Q: What does HSE06 give for ordered Mg0.4Zn0.6S (Imm2, orthorhombic)?
A: The computed energy gap is 3.64 eV.

Task: estimate the HSE06 result for a RhCo(101) slab (I41/amd, tetragonal) (d_slab = 13.0 Å).
Answer: computed energy gap 0.00 eV

Task: estimate the mBEEF result for CrRh8 (I4/mmm, tetragonal).
Answer: computed energy gap 0.00 eV

Q: What does PBEsol give for a CaNi2Cu4(101) slab (I4/mmm, tetragonal) (d_slab = 3.8 Å)?
A: The computed energy gap is 0.00 eV.

Task: estimate the HSE06 result for an AuSn(100) slab (Pnma, orthorhombic) (d_slab = 17.3 Å).
Answer: computed energy gap 0.00 eV
In experiments on bulk AuSn (B8_1, P63/mmc), the band gap is 0 eV (a metal, no gap).

Task: estimate the HSE06 result for a Ti2InS(11-20) slab (R3m, rhombohedral) (d_slab = 8.4 Å).
Answer: computed energy gap 0.00 eV

Task: estimate the HSE06 result for BaLaSiGe (Cmc21, orthorhombic).
Answer: computed energy gap 0.00 eV

Q: What does vdW-DF2 give for a MoCoNi2Si5(100) slab (I-4m2, tetragonal) (d_slab = 5.6 Å)?
A: The computed energy gap is 0.00 eV.

Task: estimate the HSE06+D3(BJ) result for a nanosheet of 1T-TaTe2 (P-3m1, trigonal) (4-layer-thick film).
Answer: computed energy gap 0.00 eV
When bulk TaTe2 (C2/m) is measured, the band gap is 0 eV (metallic, no gap).

Task: estimate the PBEsol result for a LaPt2Ge(100) slab (Pnma, orthorhombic) (d_slab = 7.6 Å).
Answer: computed energy gap 0.00 eV

Task: estimate the HSE06 result for SrTiO3 (Amm2, orthorhombic).
Answer: computed energy gap 3.39 eV
Measurements on SrTiO3 (perovskite, Pm-3m) find a band gap of 3.25 eV (indirect).

Q: What does HSE06 give for an Ag2F5(100) slab (C2/c, monoclinic) (d_slab = 13.5 Å)?
A: The computed energy gap is 0.00 eV.